Calculated properties

PBE run on alpha-NiS in P6_3/mmc, hexagonal, +3.6% (0001) biaxial strain (remark: without LO-TO splitting) finished: highest-frequency Γ mode without LO–TO splitting = 258 cm-1 [experiment: unstrained NiS (R3m): highest zone-centre phonon 370 cm⁻¹ (Raman)]
SevenNet-l3i5 (machine-learned potential) run on Sn3GeSi2 in P3m1, trigonal (remark: without LO-TO splitting) finished: highest-frequency Γ mode without LO–TO splitting = 335 cm-1